DFT-r2SCAN predicts that TiVSiGe (Pmm2) (+3.6% biaxial strain in the (001) plane) (remark: doubtful: it relaxed to a cell whose proportions differ from the given one's by over 8%) has a DOS within ~0.2 eV of E_F of 0.662 states/eV per atom, an energy relative to the unstrained structure of 30.95 meV atom⁻¹ and a mean in-plane stress (negative in compression) of 8.229 GPa.

DFT-PBE gives CrAu4 (I4/m) (on the lattice of TiAu4) a DOS within ~0.2 eV of E_F of 0.500 states/eV per atom, a spin polarisation near the Fermi level of 28.29 %, a largest atomic spin magnetic moment of 3.534 μB, a Drude plasma energy ħω_p averaged over directions of 5.531 eV, an intraband plasma frequency ω_p (E ∥ ab) of 5.622 eV and an unscreened plasma frequency along c of 5.344 eV. Experiment gives unstrained CrAu4 (Au4X structure, I4/m) an ordered moment of 3.2 μB (for Cr, literature magnetic measurement).

PBEsol+SOC gives Zr3Cd (Pm-3m) a DOS within ~0.2 eV of E_F of 0.969 states/eV per atom and a ⟨v_F⟩ of 2.717 10⁵ m/s.

DFT-PBE gives Au2Cu2InSn (I4mm) (+1.12% shear strain between [110] and [001]) a DOS within ~0.2 eV of E_F of 0.312 states/eV per atom, an energy relative to the unstrained structure of 0.255 meV atom⁻¹ and a shear stress σ_s of 0.365 GPa.

DFT-PBE gives Ti4CAs (I-4m2) a DOS within ~0.2 eV of E_F of 0.944 states/eV per atom.

DFT-PBE gives Sr2NbSnO6 (P4/mmm) a DOS within ~0.2 eV of E_F of 0.144 states/eV per atom.

DFT-PBE predicts that NbPF (Cmmm) has a DOS within ~0.2 eV of E_F of 0.451 states/eV per atom.

DFT-r2SCAN predicts that Ta3Si4As2 (C222) has a DOS within ~0.2 eV of E_F of 0.329 states/eV per atom.

DFT-PBEsol gives NiFe (R-3m) (-1% uniaxial strain along [0001]) a DOS within ~0.2 eV of E_F of 0.903 states/eV per atom, a ⟨v_F⟩ of 3.494 10⁵ m/s, a spin polarisation near the Fermi level of -48.77 %, a largest atomic spin magnetic moment of 2.423 μB, an energy relative to the unstrained structure of 1.446 meV atom⁻¹ and a uniaxial stress (+ tensile, − compressive) of -3.827 GPa. As measured, unstrained Fe0.5Ni0.5 (alloy, Fm-3m) has an ordered moment of 2.54 μB (single crystal, for Fe, 300 K, disordered, neutron scattering).

DFT-PBEsol gives TaWC (P3m1) a DOS within ~0.2 eV of E_F of 0.335 states/eV per atom and a ⟨v_F⟩ of 6.575 10⁵ m/s.

DFT-PBEsol predicts that BaSi (barium monosilicide) (Cmcm) has a DOS within ~0.2 eV of E_F of 0.344 states/eV per atom.

DFT (LDA) predicts that MoPI (P-6m2) has a DOS within ~0.2 eV of E_F of 0.798 states/eV per atom.